Benchmark for C2H3AgN3O4Re (P-1)

Volume
- calculated, r2SCAN+rVV10: 11.71 Å³/atom
- experiment: 12.30 Å³/atom (296 K, diffraction)